DFT (r2SCAN) gives YO₂ (space group Immm) (on the lattice of LaO2) a calculated E_g of 3.47 eV. r2SCAN+SOC predicts that SrYSi₄ (space group I4̄m2) has a heat of formation of -0.50 eV per atom. DFT (LDA) gives In3Ga5Sb8 (space group I-4m2) a heat of formation of -0.11 eV per atom. DFT (LDA) gives HgGa₄P₄S (space group R3m) a m_e* of 0.09 mₑ. WC predicts that ZrTiSi (space group I4/mmm) (+1.2% biaxial strain in the (001) plane) has a calculated E_g of 0.00 eV. RPA@r2SCAN gives TaNb2TiN4 (space group P3m1) a heat of formation of -1.29 eV per atom. DFT (PBEsol) predicts that HfZrRh₆ (space group P4/mmm) has a V/N of 14.8 Å³ per atom. HISS gives Hf₂ZrTiS₄Se₄ (space group C2/m) a calculated E_g of 1.25 eV. DFT (LDA) predicts that body-centered cubic metallic rhodium has a V/N of 13.6 Å³ per atom. In the lab, Rh (Fm-3m) shows a volume of 13.75 Å³/atom (diffraction). DFT (LDA) gives LaBi2O4Br (space group P4/mmm) (-0.8% uniaxial strain along [100]) a calculated minimum direct energy gap of 1.710 eV. HISS gives Ge₃Sn₃C₂ (space group Pmm2) (remark: without LO-TO splitting) a highest phonon wavenumber at q = 0 (without LO–TO splitting) of 760 cm^-1. hybrid DFT (HSE06) gives LuAlWO₆ (space group P312) a calculated minimum direct energy gap of 4.603 eV.